Calculated properties

- Ba2CuWSe6 in I4/m: PBEsol density of states within about 0.2 eV of the Fermi level 0.643 states/eV per atom
- TaV4WC6 in P-6, +0.8% isotropic strain within the (0001) plane: r2SCAN volume 10 Å³ per atom
- KNbO2S in P4mm, +3% isotropic strain within the (001) plane: HSE06@PBE calculated smallest direct gap 3.388 eV
- SnSi11 in Cm, (001) in-plane biaxial strain of +3%, no out-of-plane cell relaxation: GFN1-xTB (tight binding) calculated band gap 0.4 eV
- gamma-MoC in P-6m2: PBEsol formation energy -0.2 eV per atom [expt.: formation enthalpy = -8.4 kJ/mol (simple hexagonal, 298 K)]
- YInB2N4 in P2/m: PBEsol density 4.450 g/cm³, mean distance to the nearest neighbour 1.583 Å, lattice constant a 5.337 Å, lattice constant b 3.510 Å, lattice constant c 6.014 Å, β of the conventional cell 111.3 °
- InGa3Sb4 in R3m: PBE lattice constant a 4.473 Å, lattice constant c 43.81 Å, density 5.322 g/cm³, mean distance to the nearest neighbour 2.709 Å
- WMoS2Se2 in Cm, +1.2% [001] uniaxial strain: GFN1-xTB (tight binding) (remark: doubtful: it relaxed to a cell whose proportions differ from the given one's by over 8%) calculated smallest direct gap 1.462 eV [expt.: WMoS2Se2 (alloy, P63/mmc): optical gap = 1.74 eV (nanostructure, UV-Vis absorbance)]
- TaNbCo6 in P4/mmm: SevenNet-l3i5 (machine-learned potential) formation energy -0.2 eV per atom
- MgCdTe2 in P-4m2: r2SCAN+rVV10 volume 34 Å³ per atom
- TaNbW2S4Se4 in P-6m2, (0001) in-plane biaxial strain of +1.6%, no out-of-plane cell relaxation: PBE+D3(BJ) density of states within about 0.4 eV of the Fermi level 0.412 states/eV per atom, energy relative to the unstrained cell 7.239 meV/atom, mean in-plane stress, positive in tension 3.724 GPa
- CuZn2O3 in Cm: RPBE (remark: doubtful) volume 13 Å³ per atom
- MnI2, 2D form: PBE+D2 (remark: not the ground state) calculated band gap 1.0 eV
- InI, 2D form, uniaxially strained in-plane by -0.5%, normal to a shortest lattice vector: GLLB-SC calculated band gap 3.5 eV
- ZnCdB4H16 in Cmm2: HSE06 calculated smallest direct gap 5.023 eV
- AlB2-type YB2 in P6/mmm, -1% biaxial strain in the (0001) plane: PBE lowest optical phonon at the zone centre (negative if imaginary) 347.4 cm⁻¹